compound, space group, case, method, remark, result, measured
ScTaC2 (scandium tantalum carbide), "R-3m, No. 166", "(11-20) surface, 9.5 Å film", GGA-PBEsol, -, D(E) averaged from about 0.2 eV below to about 0.2 eV above EF 0.285 states/eV per atom, -
TiNbAlC (titanium niobium aluminum carbide), "P6_3mc, No. 186", -, PET-MAD-S 1.6 (machine-learned potential), -, E_form -0.7 eV per atom, -
zinc-blende AlN(110) surface, -, 4.7 Å film, PBEsol+D3, -, ionization potential 5.2 eV, "AlN (P63mc): ionisation energy 9.5 eV (air-exposed epitaxial film, unchanged after sputter and anneal, synchrotron ARUPS)"
MoC, P63/mmc, "(10-10) surface, 7.5 Å film", GGA-PBEsol, -, D(E) averaged from about 0.2 eV below to about 0.2 eV above EF 0.395 states/eV per atom, -
ordered In0.25Ga0.75Se, "P2_1/m, No. 11", "neutral indium vacancy (V_In), 32-atom cell", HSE, -, calculated occupied-unoccupied gap 0.000 eV, -
TaNbN2, Pc, -, GGA-PBE, -, average distance from Nb to its 6 nearest neighbors 2.241 Å; average distance from Ta to its 6 nearest neighbors 2.237 Å, -
WC-type MoN(11-20) surface, "P-6m2, No. 187", 10.0 Å film, DFT-LDA, doubtful: it includes the strain energy of another functional's geometry, E_surf 2.5 J m-2, -
TaNbO5 (tantalum niobium oxide), "Pmn2_1, No. 31", "nitrogen replacing oxygen (N_O) (next to 2 Nb and 1 Ta), 1 in 20", GGA-PBE, -, net spin magnetization integrated over the cell 1.001 Bohr magnetons; largest on-site spin moment 0.452 Bohr magnetons, -
RuNi intermetallic, "R-3m, No. 166", "(10-10) surface, 5.3 Å film", PW91, -, D(E) averaged from about 0.2 eV below to about 0.2 eV above EF 1.995 states/eV per atom, -
dhcp Cu, -, -, PET-OMAD-S (machine-learned potential), -, V/N 11 Å³ per atom, Cu (Fm-3m): volume 11.50 Å³/atom (diffraction)
fcc Ir(110) surface, "Fm-3m, No. 225", 6.8 Å film, SevenNet-0 (machine-learned potential), -, E_surf 3.2 J m-2, -
InGaN2, P3m1, "(11-20) surface, 8.4 Å film", HSE06@PBE, -, CBM depth below vacuum 4.5 eV, -
Ga3AsN2, Cmc21, -, GGA-PBEsol, -, V/N 14 Å³ per atom, -
ZrTe5 (zirconium telluride), "Cmcm, No. 63", "two-dimensional crystal, 3 layers", PET-MAD-S 1.6+D3(BJ) (machine-learned potential), -, cleavage energy Ecl 0.3 J m-2, -
MgCd3HgTe5, Imm2, "neutral Te vacancy (site 3 of 5), 30-atom cell", GGA-PBE, -, average outward displacement of the defect's nearest neighbors -0.130 Å; maximum atomic displacement in the host lattice 0.903 Å, -
In2GaAlAs4, Cm, "(010) surface, 4.2 Å film", LAK, -, calculated Eg^dir 2.149 eV, -